Calculated properties

AcLaS4 (Cm) by HISS+SOC => calculated min. direct gap 4.018 eV
BaGa3Al (I4mm), (100) surface, 11.4 Å film by r2SCAN meta-GGA (remark: doubtful) => density of states N(E) averaged over approximately EF ± 0.2 eV 0.457 states/eV per atom
RuRh2Pt(100) (I4/mmm), 9.5-Å-thick slab by HSE06 hybrid DFT => E_vac − EF 5.31 eV
Mn2Cr3FeO8 (R-3m), neutral O vacancy (next to 3 Cr and 1 Mn), 28-atom cell by PBEsol+DMFT => long-time d-shell moment in the paramagnet (maximum over sites) 4.832 μB, highest instantaneous on-site magnetic moment of the d electrons 4.850 μB
Al2CO (I-42d) by SevenNet-l3i5+D3(BJ) (machine-learned potential) => cell volume per atom 11.2 Å3/atom
K2PbO2 (P-1) by r2SCAN+rVV10 => calculated widest gap in the density of states around EF 2.149 eV, calculated E_gap (HOMO-LUMO) 2.149 eV
Mg2Cd3S5 (I-4m2), (100) surface, 6.1 Å film by r2SCAN meta-GGA => calculated min. direct gap 2.455 eV
CdSnZn2O4 (Pm), neutral Cd-on-Zn antisite defect (Cd_Zn) (site 2 of 2), relative to the pure elements, supercell of 32 atoms by DFT-LDA (remark: doubtful: it includes the strain energy of another functional's geometry) => defect formation enthalpy ΔHf 0.96 eV
L12 PtNi3, substitutional Pd on the Ni site (Pd_Ni), on 1 of 24 sublattice sites by SevenNet-l3i5 (machine-learned potential) => energy of substitution 0.36 eV
ilmenite-type MgSnO3 by r2SCAN meta-GGA => cell volume per atom 11.3 Å3/atom
TiPd2Sn, film with its surfaces parallel to the (110) planes, ~9 Å thick, outermost Pd replaced by Ni by DFT (PBEsol) => calculated electronic band gap 0.00 eV
ordered W0.75Mo0.25Si2 (P4/mmm), neutral Si vacancy (V_Si) (site 3 of 4), relative to the pure elements, supercell of 48 atoms by BEEF-vdW (remark: doubtful: it includes the strain energy of another functional's geometry) => defect formation enthalpy ΔHf 2.42 eV
A15 Nb3Pb by rVV10 => density of states N(E) averaged over approximately EF ± 0.4 eV 1.216 states/eV per atom
Al25Te2P27 (Cm), close pair by optPBE-vdW (remark: doubtful) => pair interaction energy E_int (negative values indicate attraction) -0.856 eV
ordered PbS0.25Se0.5Te0.25(110) (P4/mmm), 15.4-Å-thick slab by r2SCAN meta-GGA => calculated electronic band gap 0.68 eV
Ag2ZnSiO4 (Pc) by r2SCAN meta-GGA => cell volume per atom 13.0 Å3/atom [experimental value: volume = 12.98 Å³/atom (diffraction)]